PBEsol gives CoIrW₂ in I4/mmm a Debye temperature derived from elastic moduli of 412.0 K.

PBEsol gives AlSbTeZn in R3m (-2% uniaxial strain along [1-100]) a lowest zone-center optical phonon frequency (negative if imaginary) of 42.75 1/cm.

TASK gives AlMg₂Pd₂ in Immm (+1.5% uniaxial strain along [001], other dimensions held) an electronic density of states near the Fermi level (within about 0.2 eV) of 0.341 states/eV per atom.

OFR2 predicts that Al₇AuCa₂ in P4̄m2 (remark: doubtful) has an electronic density of states near the Fermi level (within about 0.2 eV) of 0.180 states/eV per atom.

r²SCAN gives Ni₄SnZr in F4̄3m (at 2.5 GPa) an electronic density of states near the Fermi level (within about 0.2 eV) of 0.871 states/eV per atom.

PET-MAD-S 1.6 (machine-learned potential) gives Ag₄AuSn in C2 (-1.2% uniaxial strain along [001]) (remark: without LO-TO splitting) a highest-frequency Γ mode without LO–TO splitting of 156 1/cm.

HSE06 predicts that AlCuNbNi in F4̄3m (remark: without LO-TO splitting) has a highest-frequency Γ mode without LO–TO splitting of 289 1/cm.

r2SCAN-L gives CdMgTe₂ in P4̄m2 a volume of 34.4 Å3/atom.

r²SCAN predicts that LaS₄Tl₂Y in P2/m (+0.8% biaxial strain in the (001) plane) has an a of 7.250 Å, a lattice parameter b of 4.180 Å, a unit-cell parameter c of 7.796 Å, a crystal density of 5.652 g/cm³, an average nearest-neighbor distance of 2.918 Å and a shortest S–neighbor distance in the first coordination shell of 2.772 Å.

r²SCAN gives Ga₃InP₄ in P3m1 (-3.6% biaxial strain in the (10-10) plane, other dimensions held) (remark: without LO-TO splitting) a highest-frequency Γ mode without LO–TO splitting of 423 1/cm.

HSE06 predicts that Al₂AsIn₂N₃ in Pm (-2% biaxial strain in the (001) plane) has a calculated E_gap of 0.00 eV.

r2SCAN+D3(BJ)-ATM gives Ba2Cu2STeSe in Cm (+2% biaxial strain in the (001) plane) a volume of 26.1 Å3/atom.

PET-OMAD-S (machine-learned potential) gives BeCd₂MgTe₄ in P4̄2m (+1.6% biaxial strain in the (001) plane, other dimensions held) an E_strain of 4.344 meV per atom and a mean in-plane stress σ_∥ (positive = tensile) of 1.389 GPa.

SevenNet-l3i5 (machine-learned potential) predicts that GdLaNO in P2/m has a G_VRH of 61.82 GPa, a Young's modulus E in the Hill approximation of 163.4 GPa, a Γ-point frequency of the computational cell's topmost phonon branch of 419.1 1/cm, a Poisson's ratio (Voigt–Reuss–Hill average) of 0.322, a longitudinal wave speed c_L in a polycrystal of 5.324 km/s and an aggregate shear-wave velocity V_S of 2.730 km/s.

PET-OMat-S (machine-learned potential) gives AsAuPt₆ in Fm3̄m (on the lattice of Pt6AuSb) a lowest zone-center optical phonon frequency (negative if imaginary) of -109.2 1/cm.

r²SCAN gives CdNa₂Se₂ in P3m1 (on the lattice of Na2CdS2) a calculated E_gap of 1.31 eV.

AM05 gives Ni₆TiZr in Cmmm a calculated E_gap of 0.00 eV.

PBEsol gives Ag₂LaP₂Sr in P3̄m1 an incompressibility of 76 GPa.

PBEsol predicts that NaCd2GaSe4 in I-4 (remark: without LO-TO splitting) has a highest-frequency Γ mode without LO–TO splitting of 237 1/cm.

r²SCAN predicts that AgBr₆Ca₂Li in R3 (+3% uniaxial strain along [1-100]) has a lowest zone-center optical phonon frequency (negative if imaginary) of 41.94 1/cm.

PBEsol gives Ag₄CuRuSc₄ in Cmmm an E_form of -0.35 eV atom⁻¹.

PBEsol gives AuHfPt₂ in P4/mmm (on the lattice of HfPt2Ni) a product of resistivity and electron mean free path in the ab plane of 14.12 10⁻¹⁶ Ω m² and a c-axis resistivity scaling figure of merit (ρ_0λ) of 8.109 10⁻¹⁶ Ω m².

r²SCAN predicts that rock-salt YAs in Fm-3m has a G_VRH of 57.18 GPa, a Young's modulus E in the Hill approximation of 139.1 GPa, a single-crystal elastic constant C11 of 189.4 GPa, a single-crystal elastic constant C12 of 27.85 GPa, a single-crystal elastic constant C44 of 45.24 GPa and a Γ-point frequency of the computational cell's topmost phonon branch of 196.4 1/cm.

BEEF-vdW gives ZrWS4 in P-6m2 an E_form of -1.04 eV atom⁻¹.

r²SCAN gives SnF4 in I41md a lowest zone-center optical phonon frequency (negative if imaginary) of 35.60 1/cm, a ⟨ε_∞⟩ of 2.271, a static refractive index n(0) averaged over directions of 1.507 and a double refraction (n_e − n_o) of -0.050.

PBEsol predicts that Au₂GeS₂Se₂Zn in C2 has an incompressibility of 23 GPa.

r2SCAN+D3(BJ)-ATM gives MgSc2ZrO6 in R3 a ⟨ε_∞⟩ of 4.144, a static refractive index n(0) averaged over directions of 2.036 and a double refraction (n_e − n_o) of -0.066.

HSE06 gives B₂Rh in Pmmn an E_form of -0.17 eV atom⁻¹.

Experimentally, Mg3P2 (Pn-3m) has a volume of 20.75 Å³/atom (diffraction). LDA gives Mg₃P₂ in P3̄m1 a volume of 19.0 Å3/atom.

PET-MAD-S 1.6 (machine-learned potential) predicts that cubic BaO₃Zr in Pm3̄m (+1.5% shear strain between [110] and [001]) has an E_strain of 0.902 meV per atom and a tangential stress of 1.303 GPa.

PET-OMAD-S (machine-learned potential) predicts that AsBeNa in P6̄m2 (on the lattice of NaBeP) has a lowest zone-center optical phonon frequency (negative if imaginary) of 146.2 1/cm.

r²SCAN gives CuInNiRh in F4̄3m an E_form of -0.15 eV atom⁻¹.